Formula; Symmetry; System; Functional; Remark; Cell volume per atom [A^3/atom]; measured
IrNi3Si2; No. 164; -; SevenNet-0 (machine-learned potential); -; 11.7; -
Sr2LaIn; No. 225; -; PET-OMat-S (machine-learned potential); -; 38.3; -
MoW3; Fm-3m; +1% biaxial strain in the (001) plane; PET-MAD-S 1.6 (machine-learned potential); -; 16.1; -
NbMo3Se8; No. 25; -0.75% biaxial strain in the (001) plane; GFN1-xTB (tight binding); doubtful: it relaxed to a cell whose proportions differ from the given one's by over 8%; 19.0; -
PbCd2S3; No. 65; -; WC; -; 24.6; -
MoWO5; No. 107; -; PET-OMat-S (machine-learned potential); -; 18.7; -
Li16Sb2N8O; No. 148; -; SevenNet-0 (machine-learned potential); -; 10.0; -
ordered W0.5Mo0.5O3; No. 103; -1.5% uniaxial strain along [001]; PBEsol; -; 13.3; -
ordered Sn0.5Ge0.5Se0.75Te0.25; No. 123; at 1 GPa; WC; -; 24.8; -
Sr2ZrHfO6; P4/mmm; -; PET-OMat-S (machine-learned potential); -; 14.4; -
CaPd2As2; No. 139; +3% biaxial strain in the (001) plane; r2SCAN; -; 19.5; -
In2CN; No. 166; -; rSCAN; -; 13.2; -
Cs2PbSnI6; No. 83; at 2 GPa; SevenNet-l3i5 (machine-learned potential); -; 44.6; -
ordered Ge0.75Sn0.25; No. 156; -; LAK; -; 27.5; -
K2LiOs2O6; No. 148; -; PBE; -; 14.3; -
ScCu2InO4; No. 12; -1.5% uniaxial strain along [001]; PET-OMAD-S+D3(BJ) (machine-learned potential); -; 12.8; -
Ba2TiSnO6; Pmm2; -; PBEsol; -; 13.4; -
ordered Ge0.25Si0.75O2; No. 115; -; rigid-ion Morse (force field); -; 17.9; -
GeSi4C5; P3m1; -; PBE; -; 10.9; -
GeSiO4; P2; -; SevenNet-l3i5 (machine-learned potential); -; 13.8; -
α-cristobalite SiO2; P41212; +1.5% biaxial strain in the (001) plane; non-SCC DFTB (tight binding); -; 14.0; unstrained SiO2 (P41212): volume = 14.27 Å³/atom (296 K, diffraction)
ordered Hf0.5Zr0.5Se2; No. 115; -; r2SCAN; -; 23.9; -
ordered Mg0.5Zn0.5O; No. 115; at 12 GPa; SevenNet-0+D3(BJ) (machine-learned potential); -; 11.1; -
SnGe; P3m1; +1% biaxial strain in the (0001) plane; PBEsol; -; 29.0; -
NbWCN; No. 156; +2.25% biaxial strain in the (0001) plane; MACE-MPA-0 (machine-learned potential); -; 10.9; -
ordered Hf0.6Ti0.4N; No. 166; -0.75% biaxial strain in the (0001) plane; PBEsol; -; 10.5; -
CuAu-ordered In0.5Ga0.5Sb; No. 115; -; PBEsol; -; 31.6; -
ordered Ge0.5Sn0.5TaC; No. 156; -; LDA; -; 16.4; -
BaPbZr2O6; No. 25; -1% uniaxial strain along [010]; SevenNet-0 (machine-learned potential); -; 15.3; -
wurtzite GaN; P63mc; -; RPBE; -; 12.0; volume = 11.52 Å³/atom (diffraction)
TmSc2CoGe3; No. 12; -; PBE; -; 18.5; -
ordered Cr2Ga0.5Al0.5C; No. 187; -; PBEsol; -; 10.8; -